| Compound | Space group | System | Functional | Magnetization M [Bohr magnetons per atom] | measured |
|---|---|---|---|---|---|
| CuGeF6 | P-1 | -1.5% biaxial strain in the (001) plane, other dimensions held | sX-LDA | 0.12 | - |
| M'-type gadolinium tantalate | - | -2% biaxial strain in the (001) plane | r²SCAN0 | 1.17 | unstrained GdTaO4 (C2/c): saturation moment per atom 1.147 μB (powder, saturating magnetisation at 2 K and 9 T) |